DFT results

Within vdW-DF2, cubic Laves phase Ir2Lu is found to have a ΔH_f of -0.84 eV atom⁻¹. Within RPBE, InF3 (space group R-3c, #167) is found to have a ΔH_f of -2.42 eV atom⁻¹. Measurements on InF3 (R-3c) find a formation enthalpy of -1189.9 kJ/mol (298 K). Within PET-OMATPES (a learned potential that was trained on r²SCAN), at its own relaxed structure and not DFT's, AuLa (space group Pnma, #62) is found to have a ΔH_f of -0.92 eV atom⁻¹. Within PET-MAD (a learned potential that was trained on r²SCAN), at its own relaxed structure and not DFT's, YSi2 (space group P6/mmm) is found to have a ΔH_f of -0.56 eV atom⁻¹. defect chalcopyrite Ga2ZnS4 (space group I-4, #82) was studied in GGA-PBE, where its ΔH_f equals -0.74 eV atom⁻¹. Within r²SCANh, ErFeO3 (space group Pnma) is found to have a ΔH_f of -2.95 eV atom⁻¹. Experiment gives it a formation enthalpy of -1397 kJ/mol (compiled experimental thermochemistry). Within vdW-DF-cx, C14 Fe2Sc is found to have a ΔH_f of -0.28 eV atom⁻¹. Within GGA-PBEsol, NaAlGe (space group P4/nmm) is found to have a ΔH_f of -0.20 eV atom⁻¹. Within vdW-DF3-opt2, perovskite ScPrO3 is found to have a ΔH_f of -3.71 eV atom⁻¹. Al3Ni2Ce (space group P6/mmm, #191) was studied in PBE0, where its ΔH_f equals -0.68 eV atom⁻¹. Within DFT-LDA, rock-salt TiN (space group Fm-3m) is found to have a ΔH_f of -2.15 eV atom⁻¹. In experiments on TiN (Fm-3m), the formation enthalpy is -80.5 kcal/mol (face-centred cubic). orthorhombic SnSe (space group Pnma, #62) was studied in HSE06, corrected for spin-orbit coupling, where its ΔH_f equals -0.43 eV atom⁻¹. In experiments on it, the formation enthalpy is -88.6 kJ/mol. PtLa (space group Cmcm, #63) was studied in SCAN, where its ΔH_f equals -1.39 eV atom⁻¹. Experiment gives it a formation enthalpy of -199 kJ/mol (298 K, high temperature calorimetry). skutterudite IrSb3 was studied in r²SCAN0, where its ΔH_f equals -0.58 eV atom⁻¹. When it is measured, the formation enthalpy is -182 kJ/mol, or -0.4716 eV/atom (powder, high-temperature direct synthesis calorimetry). GdK3F6 (space group P21/c, #14) was studied in HSEsol, where its ΔH_f equals -3.42 eV atom⁻¹. Within HSE06+D3, TmPO4 (space group I41/amd) is found to have a ΔH_f of -3.29 eV atom⁻¹. Measurements on it find a formation enthalpy of -1965 kJ/mol (powder, 298.15 K, oxide-melt solution calorimetry). Within r²SCAN+D3, monoclinic GaTlSe2 (space group C2/c, #15) (remark: D3 may have made this false) is found to have a ΔH_f of -0.69 eV atom⁻¹. ilmenite TiNiO3 was studied in PBE0, where its ΔH_f equals -2.55 eV atom⁻¹. As measured, it has a formation enthalpy of -287.35 kcal/mol (298 K). Within revTPSS, CuCa2O3 (space group Immm, #71) is found to have a ΔH_f of -2.21 eV atom⁻¹. Within B3LYP, HgCs2Cl4 (space group Pnma, #62) is found to have a ΔH_f of -1.57 eV atom⁻¹. LaCsP4O12 (space group P21, #4) was studied in vdW-DF-cx, where its ΔH_f equals -2.52 eV atom⁻¹. PbFCl-type SrClF was studied in optB86b-vdW, where its ΔH_f equals -3.50 eV atom⁻¹. KAg2SbS3 (space group P-1) was studied in r²SCAN+D4, where its ΔH_f equals -0.54 eV atom⁻¹. Within RPBE, KB6 (space group Pm-3m, #221) is found to have a ΔH_f of -0.03 eV atom⁻¹.